Simulation summary

Task: estimate the r2SCAN result for a sheet of TlCrO2Cl2 in Pmm2 (1 layer).
Answer: largest on-site spin moment 2.918 Bohr magnetons

Task: estimate the PBEsol+SOC result for the (311) surface of NpO2 in Fm-3m (8.0 Å film).
Answer: largest on-site spin moment 2.845 Bohr magnetons and largest absolute orbital contribution to an atom's magnetic moment 2.990 Bohr magnetons

Q: What does AM05 give for neutral v_{Al} (site 5 of 5) in ordered AlAs0.4Sb0.6 in R3m (40-atom cell)?
A: The largest on-site spin moment is 0.231 Bohr magnetons.

Task: estimate the PBEsol+SOC result for TbNaS2 in R-3m.
Answer: largest on-site spin moment 5.712 Bohr magnetons and largest absolute orbital contribution to an atom's magnetic moment 1.313 Bohr magnetons

Q: What does PBEsol give for Al2Pd2Ce in Cmme?
A: The largest on-site spin moment is 0.447 Bohr magnetons, the density of states within about 0.4 eV of the Fermi energy is 2.039 states/eV per atom and the spin polarisation of the electronic states near the Fermi level is 38.52 %.

Task: estimate the r2SCAN result for the (010) facet of KMnF4 (potassium tetrafluoromanganate(III)) in P2_1/c (7.7 Å film).
Answer: largest on-site spin moment 3.381 Bohr magnetons

Q: What does MS1 give for RhLi2K2O4 in C2/m?
A: The largest on-site spin moment is 0.591 Bohr magnetons.

Task: estimate the r2SCAN result for Co2P2O7 (dicobalt diphosphate) in P2_1/c (remark: not the ground state).
Answer: largest on-site spin moment 2.655 Bohr magnetons

Task: estimate the HSE06 result for ZnGdAsO in P4/nmm.
Answer: largest on-site spin moment 6.848 Bohr magnetons

Task: estimate the HSE06 result for the (100) facet of double perovskite strontium iron molybdenum oxide in I4/m (5.5 Å film).
Answer: largest on-site spin moment 3.298 Bohr magnetons

Q: What does PBEsol+SOC give for URbO3 in Pm-3m (remark: doubtful: the moment doesn't fit the electron count, so bands are partly filled on this k-mesh)?
A: The largest on-site spin moment is 0.812 Bohr magnetons and the largest absolute orbital contribution to an atom's magnetic moment is 0.921 Bohr magnetons.
Experimentally, it has an ordered moment of 0.2 μB (for U, roughly, at a low temperature, by neutron diffraction, on a powder).

Q: What does PBEsol give for the (11-20) facet of Rh2SrO6 in P-31m (7.8 Å film)?
A: The largest on-site spin moment is 0.184 Bohr magnetons.